DFT results

lithium manganese oxide (Li$_{4}$Mn$_{11}$O$_{24}$) (C2/m) / r2SCAN+U (remark: the magnetic order is undecided) / largest atomic moment 2.69 μB / magnetisation 0.94 T / lead of parallel spins over the best other order 0.0 meV per magnetic atom
CuCrO4 (Cmcm) / r2SCAN+U / largest atomic moment 0.68 μB / magnetisation 0.00 T / lead of parallel spins over the best other order -6 meV per magnetic atom
La2FeB10 (Pbam) / DFT-r2SCAN / largest atomic moment 1.20 μB / magnetisation 0.00 T / size of the spin polarisation at Fermi level 0.00 % / lead of parallel spins over the best other order -28 meV per magnetic atom
BiNi2O4 (Fd-3m) / DFT-r2SCAN (remark: the magnetic order is undecided) / largest atomic moment 1.50 μB / magnetisation 0.43 T / size of the spin polarisation at Fermi level 21 % / lead of parallel spins over the best other order 1 meV per magnetic atom
Fe5O8 (P21/c) / r2SCAN+U / largest atomic moment 3.86 μB / magnetisation 0.00 T / lead of parallel spins over the best other order -189.1 meV per magnetic atom
CuNiY$_{5}$LaGe$_{4}$ (P2/c) / DFT-r2SCAN (remark: the magnetic order is undecided) / largest atomic moment 0.11 μB / magnetisation 0.04 T / size of the spin polarisation at Fermi level 22 %
cesium lithium cobalt oxide (Cs$_{2}$Li$_{2}$CoO$_{4}$) (P$\bar{1}$) / r2SCAN+U / largest atomic moment 2.95 μB / magnetisation 0.00 T / lead of parallel spins over the best other order -6 meV per magnetic atom
Y7MnSc4N12 (Cm) / r2SCANh / largest atomic moment 3.67 μB / magnetisation 0.00 T / lead of parallel spins over the best other order -6 meV per magnetic atom
ScMn$_{11}$Ge$_{11}$BO$_{36}$ (P1) / DFT-HSE06 (remark: the magnetic order is undecided) / largest atomic moment 4.23 μB / magnetisation 0.08 T / lead of parallel spins over the best other order -21 meV per magnetic atom
Ti$_{4}$HgSe$_{8}$I (R3m) / r2SCAN+rVV10 (remark: the magnetic order is undecided) / largest atomic moment 0.28 μB / magnetisation 0.02 T / size of the spin polarisation at Fermi level 63 % / lead of parallel spins over the best other order 0.5 meV per magnetic atom
manganese titanium nitride (Mn$_{4}$TiN$_{5}$) (I4/m) / DFT-r2SCAN / largest atomic moment 3.42 μB / magnetisation 0.00 T / size of the spin polarisation at Fermi level 0.00 % / lead of parallel spins over the best other order -60 meV per magnetic atom
cobalt ruthenium aluminum silicide (CoRuAlSi) (F$\bar{4}$3m) / DFT-r2SCAN / largest atomic moment 0.56 μB / magnetisation 0.00 T / size of the spin polarisation at Fermi level 0.00 % / lead of parallel spins over the best other order -17 meV per magnetic atom
NaMnW2O8 (P-1) / DFT-r2SCAN / largest atomic moment 3.23 μB / magnetisation 0.00 T / lead of parallel spins over the best other order -5 meV per magnetic atom
lanthanum (La) (P4/mmm) / r2SCAN+rVV10 / largest atomic moment 0.40 μB / magnetisation 0.00 T / size of the spin polarisation at Fermi level 0.00 % / lead of parallel spins over the best other order -22 meV per magnetic atom
Ba(O2)2 (P42/mnm) / DFT-r2SCAN / largest atomic moment 0.32 μB / magnetisation 0.00 T / lead of parallel spins over the best other order -2 meV per magnetic atom
molybdenum chromium aluminum silicide (MoCrAl$_{3}$Si) (C2) / DFT-r2SCAN / largest atomic moment 2.56 μB / lead of parallel spins over the best other order -43.1 meV per magnetic atom
sodium molybdenum oxide (Na$_{3}$MoO$_{5}$) (P4/nmm) / r2SCAN+U (remark: the magnetic order is undecided) / largest atomic moment 0.87 μB / magnetisation 0.09 T / lead of parallel spins over the best other order 0.0 meV per magnetic atom
niobium ruthenium silicide (NbRuSi$_{2}$) (Pnma) / DFT-r2SCAN (remark: the magnetic order is undecided) / largest atomic moment 0.18 μB / magnetisation 0.00 T / size of the spin polarisation at Fermi level 0.00 % / lead of parallel spins over the best other order -1 meV per magnetic atom
monoclinic tungsten dioxide / r2SCAN+U / largest atomic moment 0.64 μB / magnetisation 0.00 T / lead of parallel spins over the best other order -169 meV per magnetic atom
Fe-Co-Ga compound FeCoGa$_{6}$ (Cmmm) / DFT-PBEsol / largest atomic moment 0.36 μB / magnetisation 0.06 T / size of the spin polarisation at Fermi level 9 % / lead of parallel spins over the best other order 7 meV per magnetic atom
EuBi17Sb6Se35Br (Pm) / r2SCAN+rVV10 (remark: the magnetic order is undecided) / largest atomic moment 6.69 μB / magnetisation 0.04 T / lead of parallel spins over the best other order 0.0 meV per magnetic atom
cobalt germanide (Co$_{3}$Ge) (P$\bar{6}$m2) / DFT-PBEsol / largest atomic moment 1.89 μB / magnetisation 0.00 T / size of the spin polarisation at Fermi level 0.00 % / lead of parallel spins over the best other order -11 meV per magnetic atom
Mg2Co3Ge (P63/mmc) / DFT-r2SCAN / largest atomic moment 1.72 μB / magnetisation 0.00 T / size of the spin polarisation at Fermi level 0.00 % / lead of parallel spins over the best other order -10 meV per magnetic atom
AlMg$_{11}$GdSi$_{11}$O$_{36}$ (Pm) / DFT-r2SCAN (remark: the magnetic order is undecided) / largest atomic moment 6.82 μB / magnetisation 0.16 T / lead of parallel spins over the best other order 0.0 meV per magnetic atom
Rb$_{5}$Mn$_{2}$O$_{12}$ (P$\bar{1}$) / DFT-r2SCAN / largest atomic moment 0.74 μB / magnetisation 0.11 T
CoGeTeO$_{6}$ (Cm) / r2SCAN+U / largest atomic moment 2.59 μB / magnetisation 0.00 T / lead of parallel spins over the best other order -5 meV per magnetic atom
Ca6Zr7Tc(BO3)14 (R-3) / DFT-r2SCAN (remark: the magnetic order is undecided) / largest atomic moment 1.26 μB / magnetisation 0.04 T / lead of parallel spins over the best other order 0.0 meV per magnetic atom
cerium cadmium aluminum sulfide (Ce$_{3}$CdAlS$_{7}$) (P6$_{3}$) / DFT-r2SCAN (remark: the magnetic order is undecided) / largest atomic moment 0.99 μB / magnetisation 0.13 T / lead of parallel spins over the best other order 0.0 meV per magnetic atom
AgNiAlBr6 (R3) / DFT-r2SCAN (remark: the magnetic order is undecided) / largest atomic moment 1.55 μB / magnetisation 0.10 T / lead of parallel spins over the best other order 0.0 meV per magnetic atom
magnesium titanium rhenium nitride (Mg$_{4}$Ti$_{15}$ReN$_{20}$) (P2/m) / DFT-r2SCAN (remark: the magnetic order is undecided) / largest atomic moment 0.19 μB / magnetisation 0.01 T / size of the spin polarisation at Fermi level 1 % / lead of parallel spins over the best other order 0.0 meV per magnetic atom
CdI2-type manganese dioxide / r2SCAN+U / largest atomic moment 2.71 μB / magnetisation 1.05 T / lead of parallel spins over the best other order 1 meV per magnetic atom; vs lab value: MnO2 (rutile, P42/mnm): ordered moment 2.34 μB (for Mn, neutron scattering)
calcium titanium germanide (CaTiGe) (P4/nmm) / DFT-r2SCAN / largest atomic moment 1.07 μB / magnetisation 0.27 T / size of the spin polarisation at Fermi level 65 % / lead of parallel spins over the best other order 5 meV per magnetic atom